Computed values

Compound; Space group; Case; Theory; Remark; Result; measured
orthorhombic K2NaAlP2 (potassium sodium aluminum phosphide); #72; Sr on the K site, 1 in every 8 substituted; r²SCAN; -; "lattice parameter along the a axis 6.639 angstrom; b 14.54 angstrom; lattice constant c 6.286 angstrom; avg. dopant–NN distance (14 neighbors) 3.572 angstrom; volume change per atom 0.442 %"; -
monoclinic Y2Sc2AlN5 (yttrium scandium aluminum nitride); #12; -; r²SCAN; -; average volume per atom 12 Å3/atom; -
Ti3Sn; I4/mmm; (100) surface, 6.0 Å film; optPBE-vdW; -; work function 4.2 eV; -
trigonal ScInSnF6 (scandium indium tin fluoride); #143; two-dimensional crystal, 2-layer slab; r2SCAN+rVV10; doubtful; cleavage energy Ecl 0.4 J/m^2; -
stibnite Sb2S3; #62; Ir on the Sb site (3-fold site), 1 in every 24 substituted; HSE06+D3(BJ); -; "computed widest band gap in the vicinity of the Fermi level 1.669 eV; computed energy separation between the highest filled and lowest empty states 1.669 eV"; undoped Sb2S3 (orthorhombic, Pnma): band gap 1.7 eV (300 K)
cubic Y3GeC; #221; -; PBEsol; -; "D(E) averaged from about 0.4 eV below to about 0.4 eV above EF 0.414 states/eV per atom; arithmetic mean of the Voigt and Reuss shear moduli 66.31 GPa; E_Hill 159.1 GPa; C11 204.9 GPa; C12 30.16 GPa; C44 55.08 GPa"; -
tetragonal La-Y-Sc compound La3Y12Sc; #123; Ba on the La site (site 2 of 2), 1 in every 6 substituted; PBEsol; -; substitution energy E_sub 0.7 eV; -
tetragonal Fr2CuF5 (francium copper fluoride); #123; neutral vacant Fr site, pure-element reservoirs, 32-atom supercell; PBEsol; doubtful; defect formation enthalpy ΔHf 5.1 eV; -
tetragonal Hf-Rh-Ni compound HfRhNi2; #123; Mn on the Rh site, 1 in every 8 substituted; r²SCAN; -; "D(E) averaged from about 0.4 eV below to about 0.4 eV above EF 0.474 states/eV per atom; spin polarization ratio near the Fermi energy -42.29 %; largest on-site spin moment 3.692 μB"; -
tetragonal Y-Zr-Co compound YZrCo2 (110); #123; 6.8 Å thin film; HSE12s; doubtful; total magnetic moment per atom 0.4 μB/atom; -
MgPt6Pd; Fm-3m; Li substituting for Mg, 1 in 4; PET-OMat-S (machine-learned potential); -; substitution energy E_sub 0.6 eV; -
monoclinic Sc-Ni-In-Sn compound Sc8Ni6InSn; #10; -; r²SCAN; doubtful: the k-mesh, or the interpolation on it, may be too coarse; "lattice parameter along the a axis 7.979 angstrom; b 4.605 angstrom; lattice constant c 7.980 angstrom"; -
Ga2PSb; P1; In substituting for Ga (site 4 of 6), 1 in 12; HSE06; -; "computed widest band gap in the vicinity of the Fermi level 0.704 eV; computed energy separation between the highest filled and lowest empty states 0.704 eV"; -
orthorhombic CsCeCuS3 (cesium cerium copper sulfide); #63; Rb on the Cs site, 16.7% Rb doping; HSE06; -; "computed widest band gap in the vicinity of the Fermi level 1.904 eV; computed energy separation between the highest filled and lowest empty states 1.904 eV"; -
hexagonal Yb-Zn-Sn compound YbZnSn (10-10); #186; 8.0 Å thin film; SOGGA; 4f levels left out; computed bandgap 0.0 eV; bulk YbZnSn (P63mc): band gap 0 eV (metallic, no gap)
SrMgAg2Zn2; P-3m1; (11-20) surface, 9.0 Å film; r²SCAN; -; surface energy σ 0.9 J/m^2; -
orthorhombic V3C (vanadium carbide); #59; (100)-oriented surface, 10.4 Å thin film; r²SCAN; -; surface energy σ 2.8 J/m^2; -
orthorhombic La4GeTe3; #65; S on the Te site (site 2 of 2), 1 in every 12 substituted; r²SCAN; -; "lattice parameter along the a axis 9.125 angstrom; b 12.84 angstrom; lattice constant c 4.513 angstrom; avg. dopant–NN distance (6 neighbors) 3.040 angstrom; volume change per atom -1.779 %"; -
orthorhombic Ca2AgGa3Ge4 (calcium silver gallium germanide); #21; Li on the Ga site (4-fold site), 1 in every 9 substituted; HSE06; -; D(E) averaged from about 0.4 eV below to about 0.4 eV above EF 0.222 states/eV per atom; -
rhombohedral MgZnSeTe; #160; neutral vacant Zn site, cell size N_atoms = 28; PBEsol; doubtful; "net spin magnetization integrated over the cell 0.180 μB; largest on-site spin moment 0.030 μB"; -
HfZr3O8; C222; neutral Hf interstitial, 36-atom cell, from the pure elements; HSE06; doubtful: a label or description may not fit the structure that was computed; defect formation enthalpy ΔHf 4.4 eV; -
monoclinic HfO2 (hafnium oxide); #12; (001)-oriented surface, 8.1 Å thin film; r²SCAN; -; surface energy σ 1.5 J/m^2; -
triclinic Ga4Al2As5Sb; #1; neutral Al-on-Ga antisite defect (site 2 of 4), cell size N_atoms = 24; HSE06; -; "computed widest band gap in the vicinity of the Fermi level 1.322 eV; computed energy separation between the highest filled and lowest empty states 1.322 eV"; -
tetragonal Ag-Cu compound Ag9Cu; #123; -; HSE06; -; D(E) averaged from about 0.2 eV below to about 0.2 eV above EF 0.237 states/eV per atom; -